{"compound": "AgGaTe₂", "space_group": "No. 122", "system": "at 1 GPa", "method": "CAM-B3LYP", "calculated smallest direct gap [eV]": 3.538, "experimental value": "AgGaTe2 (I-42d) at ambient pressure: band gap 1.32 eV"}
{"compound": "LaYO3", "space_group": "P-6m2", "method": "HSE06 hybrid DFT", "calculated smallest direct gap [eV]": 3.519, "hole mass (harmonic mean over directions) [m_e]": 1.553}
{"compound": "C₆N₆O₃", "space_group": "No. 4", "system": "at 2 GPa", "method": "PBE0", "calculated smallest direct gap [eV]": 4.677}
{"compound": "C₂₃H₁₂F₃NO₆S₄", "space_group": "No. 2", "method": "rVV10", "calculated smallest direct gap [eV]": 0.966}